{"compound": "PtPd2NiGe4", "space_group": "Pm", "method": "PBE", "lattice parameter along the a axis [Å]": 5.720, "cell length b [Å]": 3.633, "unit-cell edge length c [Å]": 6.161, "density [g/cc]": 9.821, "average nearest-neighbor distance [Å]": 2.472, "β angle of the conventional unit cell [deg]": 90.18}
{"compound": "AsFeZr", "space_group": "Pnma, orthorhombic", "method": "PBE", "lattice parameter along the a axis [Å]": 6.486, "cell length b [Å]": 3.912, "unit-cell edge length c [Å]": 7.245}
{"compound": "diaspore (AlHO2)", "method": "PBEsol", "lattice parameter along the a axis [Å]": 9.411, "cell length b [Å]": 2.847, "unit-cell edge length c [Å]": 4.361, "density [g/cc]": 3.410, "average nearest-neighbor distance [Å]": 1.368, "experimental value": "a = 9.425 Å (Pbnm b is Pnma a, on the paper's own axes), density 3400 kg/m³, or 3.4 g/cm³ (diaspore, α, 298 K)"}
{"compound": "HoNi3Rh3Si4", "space_group": "P-6m2, hexagonal", "method": "PBE", "lattice parameter along the a axis [Å]": 6.838, "unit-cell edge length c [Å]": 3.723}
{"compound": "ordered In0.8Ga0.2As", "space_group": "R3m, rhombohedral", "method": "PBEsol", "lattice parameter along the a axis [Å]": 4.249, "unit-cell edge length c [Å]": 52.08, "density [g/cc]": 5.527, "average nearest-neighbor distance [Å]": 2.579, "min. Ga–1NN distance [Å]": 2.456, "d_max from Ga to its first coordination shell [Å]": 2.557}
{"compound": "Li3Hg", "space_group": "Fm-3m", "method": "PBEsol", "remark": "doubtful", "lattice parameter along the a axis [Å]": 6.446, "average nearest-neighbor distance [Å]": 2.791, "experimental value": "a = 6.561 Å (BiF3 type (D03))"}
{"compound": "GaInO6Y2", "space_group": "P-6m2, hexagonal", "system": "P = 6 GPa", "method": "PBEsol", "lattice parameter along the a axis [Å]": 3.552, "unit-cell edge length c [Å]": 11.65, "density [g/cc]": 5.977, "average nearest-neighbor distance [Å]": 2.037, "average Y-site bond length (6 nearest neighbors) [Å]": 2.258}
{"compound": "Ni6Se2Si", "space_group": "I4mm, tetragonal", "method": "PBEsol", "lattice parameter along the a axis [Å]": 3.534, "unit-cell edge length c [Å]": 18.12, "density [g/cc]": 7.896, "average nearest-neighbor distance [Å]": 2.361}
{"compound": "tetragonal CsO2", "space_group": "I4/mmm", "method": "PBEsol", "lattice parameter along the a axis [Å]": 4.323, "unit-cell edge length c [Å]": 7.143, "density [g/cc]": 4.102, "average nearest-neighbor distance [Å]": 1.860, "min. Cs–1NN distance [Å]": 2.902, "d_max from Cs to its first coordination shell [Å]": 3.129, "experimental value": "a = 6.293 Å (tetragonal), density 3.77 g/cm³ (C11a)"}
{"compound": "rock-salt silver monobromide", "system": "under biaxial strain of +0.5% in the (111) plane", "method": "PBEsol", "lattice parameter along the a axis [Å]": 5.679, "density [g/cc]": 6.811, "average nearest-neighbor distance [Å]": 2.839, "min. Ag–1NN distance [Å]": 2.839, "d_max from Ag to its first coordination shell [Å]": 2.839, "out-of-plane strain ε_⊥ for the (111) orientation [%]": -0.776, "experimental value": "unstrained AgBr (rock salt, Fm-3m): density 6.476 g/cm³ (single crystal, 300 K, X-ray); unstrained AgBr (sodium chloride structure, Fm-3m): a = 5.77 Å (298 K)"}
{"compound": "copper zinc tin selenide (Cu2ZnSnSe4)", "space_group": "I-42m, tetragonal", "method": "PBEsol", "lattice parameter along the a axis [Å]": 5.665, "unit-cell edge length c [Å]": 11.33, "density [g/cc]": 5.727, "average nearest-neighbor distance [Å]": 2.422, "min. Se–1NN distance [Å]": 2.387, "d_max from Se to its first coordination shell [Å]": 2.590, "experimental value": "a = 5.684, c = 11.353 Å (stannite, XRD), density 5.67 g/cm³ (stannite, 298 K)"}
{"compound": "PtPdSi2", "space_group": "Pmc21", "system": "+3.6% biaxial strain in the (010) plane", "method": "r2SCAN", "lattice parameter along the a axis [Å]": 3.671, "cell length b [Å]": 5.848, "unit-cell edge length c [Å]": 5.783, "density [g/cc]": 9.567, "average nearest-neighbor distance [Å]": 2.436, "min. Si–1NN distance [Å]": 2.415}
{"compound": "CrCsP2Te7", "space_group": "C2, monoclinic", "system": "-2% [100] uniaxial strain", "method": "PBE", "lattice parameter along the a axis [Å]": 10.00, "cell length b [Å]": 11.26, "unit-cell edge length c [Å]": 7.832, "density [g/cc]": 4.306, "average nearest-neighbor distance [Å]": 2.660, "min. Cr–1NN distance [Å]": 2.672}
{"compound": "GeNi2Si3Ti2", "space_group": "Pm, monoclinic", "system": "-1% [100] uniaxial strain", "method": "PBE", "lattice parameter along the a axis [Å]": 5.852, "cell length b [Å]": 2.920, "unit-cell edge length c [Å]": 6.595, "density [g/cc]": 5.452, "average nearest-neighbor distance [Å]": 2.411, "min. Ni–1NN distance [Å]": 2.288}
{"compound": "ReS2Se2Ta", "space_group": "P-6m2, hexagonal", "method": "PBE+D3(BJ)", "lattice parameter along the a axis [Å]": 3.332, "unit-cell edge length c [Å]": 12.05, "density [g/cc]": 8.443, "average nearest-neighbor distance [Å]": 2.490}
{"compound": "Al5InN6", "space_group": "P3m1, trigonal", "system": "under biaxial strain of -1.6% in the (0001) plane", "method": "LDA", "lattice parameter along the a axis [Å]": 3.101, "unit-cell edge length c [Å]": 15.49, "density [g/cc]": 4.296, "average nearest-neighbor distance [Å]": 1.889, "min. Al–1NN distance [Å]": 1.858, "d_max from Al to its first coordination shell [Å]": 1.890}